First-principles data

Calculations on YBiS2Se in P2/m with PET-OMAD-S+D3(BJ) (machine-learned potential) yield a volume of 24.8 Å³ per atom.

With HSE06, we obtain for ScZrRuCu in Imm2 a volume of 17.0 Å³ per atom.

Calculations on Ga4SrS7 in C2/c with SevenNet-l3i5 (machine-learned potential) yield a volume of 25.2 Å³ per atom.

Calculations on GaSbTe3 in P21/m with PBEsol yield a volume of 30.0 Å³ per atom.

Calculations on Au5Cu in Pmmm with r2SCAN+D4+SOC yield a volume of 16.2 Å³ per atom.

With PBEsol, we obtain for SnPt2Ba2SbGe4 in Amm2 a volume of 23.0 Å³ per atom.

With r2SCAN+rVV10+SOC, we obtain for Ti3La4O12 in R-3 a volume of 12.2 Å³ per atom. In experiments on Ti3La4O12 (R-3), the volume is 12.33 Å³/atom (diffraction).

With EAM (force field), we obtain for γ′-AlNi3 (-0.8% biaxial strain in the (001) plane) a volume of 11.0 Å³ per atom.

With r2SCAN, we obtain for PtIrMoW in Pmmm a volume of 15.0 Å³ per atom.

With r2SCAN, we obtain for ZrScLu2P4 in P2/m a volume of 19.7 Å³ per atom.

With r2SCAN, we obtain for Ir2RuNb in P4/mmm a volume of 14.7 Å³ per atom.

Calculations on chalcopyrite TlCuTe2 with r2SCAN yield a volume of 31.5 Å³ per atom.

Calculations on TiGe3Te8 in P2 with MACE-MPA-0 (machine-learned potential) yield a volume of 29.8 Å³ per atom.

Calculations on 2H-CuScO2 (+1% uniaxial strain along [0001]) with PET-OMat-S+D3(BJ) (machine-learned potential) yield a volume of 12.8 Å³ per atom. When unstrained CuScO2 (P63/mmc) is measured, the volume is 12.74 Å³/atom (290 K, diffraction).

With PBEsol, we obtain for In2Al2PAs3 in C2/m a volume of 19.7 Å³ per atom.

With optB86b-vdW, we obtain for NbAs2 in C2/m (+1.5% biaxial strain in the (001) plane) a volume of 18.6 Å³ per atom. Experiment gives unstrained NbAs2 (C2/m) a volume of 18.01 Å³/atom (295 K, diffraction).